Simulation summary

We ran AM05 on SrMgO2 in P4/nmm (on the lattice of BaMgO2) and found that its calculated energy band gap is 2.64 eV. We ran HSE06 on ordered Si0.5Sn0.5 in C2/c and found that its calculated energy band gap is 0.72 eV. When YPtAuAg in I-4m2 (-0.5% uniaxial strain along [001]) is calculated with PBEsol, the calculated energy band gap is 0.00 eV. We ran r²SCAN+SOC on Au4Fr4Se3S in Imm2 (under 4.5 GPa pressure) and found that its calculated energy band gap is 1.80 eV. We ran BLYP on CoMgO2 in P4/mmm (remark: not the ground state) and found that its calculated energy band gap is 0.00 eV. When Al2Ga3AsP4 in Imm2 is calculated with r2SCAN, the calculated energy band gap is 1.81 eV. We ran LDA on CuBa2 in P-3m1 and found that its calculated energy band gap is 0.00 eV. When CaSi3Ge in Fmm2 is calculated with mBEEF, the calculated energy band gap is 0.00 eV. We ran HSE06 on PtK2Se2 in Cmc21 (at the lattice parameters of K2PtS2) and found that its calculated energy band gap is 2.25 eV. We ran DD-r²SCANH on KO in P-6m2 and found that its calculated energy band gap is 5.98 eV. We ran LDA on fcc Ag (under biaxial strain of +1.5% in the (110) plane) and found that its calculated energy band gap is 0.00 eV. In the lab, unstrained Ag (Fm-3m) shows a band gap of 0 eV (a metal, no gap). We ran vdW-DF3-opt2 on Sc3Te2Se in P-3m1 and found that its calculated energy band gap is 0.00 eV. When Si2N2O in Cmc21 (-1.5% [001] uniaxial strain, lateral dimensions fixed) is calculated with HSE06, the calculated energy band gap is 6.70 eV. We ran HSE06+D3(BJ) on Ga3TeSe2 in Cm (under biaxial strain of -1% in the (001) plane) and found that its calculated energy band gap is 1.28 eV. When Na6OTe2 in Fm-3m is calculated with evGW0@PBEsol, the calculated energy band gap is 1.71 eV. When CuBiSeO in P4/nmm (under biaxial strain of +1.5% in the (001) plane) is calculated with r2SCAN, the calculated energy band gap is 0.38 eV. Measurements on unstrained CuBiSeO (ZrSiCuAs type, P4/nmm) find a band gap of 0.8 eV (approximate). When Bi2S3 in R-3c is calculated with PBEsol, the calculated energy band gap is 0.95 eV. As measured, Bi2S3 (orthorhombic, Pnma) has a band gap of 1.3 eV. When Sc2AlGaN4 in C2/m (+1.2% biaxial strain in the (001) plane) is calculated with DD-r²SCANH, the calculated energy band gap is 2.49 eV. When Pt2Ni2W in C2/m is calculated with SCAN, the calculated energy band gap is 0.00 eV. We ran PBEsol on CdPb2S2Se in P-3m1 (under 2 GPa pressure) and found that its calculated energy band gap is 0.43 eV. We ran HSE06 on SnGe2Si5 in P-42m (+2% uniaxial strain along [001]) and found that its calculated energy band gap is 0.76 eV. When CdSrH2O2F2 in Pm is calculated with PBEsol, the calculated energy band gap is 3.11 eV. When AlGa2N3 in I-4m2 is calculated with evGW@r²SCAN, the calculated energy band gap is 4.40 eV. Measurements on AlGa2N3 (alloy, P63mc) find a band gap of 4.09 eV (film, photoluminescence peak). When TaZr5 in P-62m is calculated with HISS, the calculated energy band gap is 0.00 eV. When ordered GaAs0.8Sb0.2 in I-4m2 is calculated with HSE06, the calculated energy band gap is 0.92 eV. We ran LDA on AuSr2Sb in Fm-3m and found that its calculated energy band gap is 0.46 eV. When BaNb2O6 in C2/m (-1.6% uniaxial strain along [001]) is calculated with evGW0@PBEsol, the calculated energy band gap is 5.80 eV. As measured, unstrained BaNb2O6 (C2221) has a band gap of 3.77 eV (powder, diffuse reflectance). We ran HSEsol on Si4As7N in R3 and found that its calculated energy band gap is 0.00 eV. We ran HSE06 on WTiSi in P4/nmm and found that its calculated energy band gap is 0.00 eV. We ran HSE06 on ordered HgS0.2Se0.8 in R3m and found that its calculated energy band gap is 0.00 eV. When ScBiS3 in P21/m (at the lattice parameters of BiInS3) is calculated with PBE0, the calculated energy band gap is 2.92 eV. When Ti2NbIn in Cmmm is calculated with HISS, the calculated energy band gap is 0.00 eV.